| compound | symmetry | observed | functional | cell volume per atom [A^3/atom] |
|---|---|---|---|---|
| Al2O3 | P63/mmc | Al2O3 (R-3c): volume = 8.48 Å³/atom (diffraction) | r2SCAN | 9 |